Computed values

| Formula | Symmetry | experiment | Theory | Result |
|---|---|---|---|---|
| Na$_3$GaTiO$_5$ | Pna2$_1$, #33 | - | r²SCANh | calculated E$_g$^dir 4.87 eV; theoretical density 3.19 g/cc; energy relative to competing phases 32 meV per atom |
| LaBi$_2$O$_4$Cl | P4/mmm, #123 | LaBi2O4Cl (P21/c): band gap = 2.79 eV (powder, optical absorption edge) | HSE06 | calculated E$_g$^dir 2.69 eV |
| NiO | Fm$\bar{3}$m, #225 | NiO (R-3m): band gap = 4.0 eV (powder, O K-edge x-ray emission and absorption) | r²SCAN+rVV10 | calculated E$_g$^dir 2.60 eV |
| RbBF$_4$ | I4$_1$/amd, #141 | - | PBE | calculated E$_g$^dir 7.60 eV |
| La$_3$MgAlS$_7$ | P6$_3$, #173 | - | HSE06 | calculated E$_g$^dir 3.64 eV; theoretical density 4.16 g/cc; energy relative to competing phases -13 meV per atom |
| AlSi$_2$P$_5$ | P2$_1$, #4 | - | HSE06 | calculated E$_g$^dir 1.27 eV |
| SbAs$_2$S$_3$I$_3$ | P2$_1$, #4 | - | HSE06 | calculated E$_g$^dir 2.51 eV |
| Bi$_2$OS$_2$ | P4/nmm, #129 | band gap = 0.99 eV (tetragonal layered, CeOBiS2 type, powder, diffuse reflectance) | HSE06 | calculated E$_g$^dir 1.30 eV |
| RbAu | Cmcm | - | HSE06 | calculated E$_g$^dir 0.29 eV |
| La$_2$SnTe$_4$ | I$\bar{4}$2d, #122 | - | HSE06 | calculated E$_g$^dir 1.69 eV |
| NaGeP | P2$_1$3, #198 | - | HSE06 | calculated E$_g$^dir 1.82 eV |
| Mg(OH)Cl | P63mc | - | PBE | calculated E$_g$^dir 4.26 eV |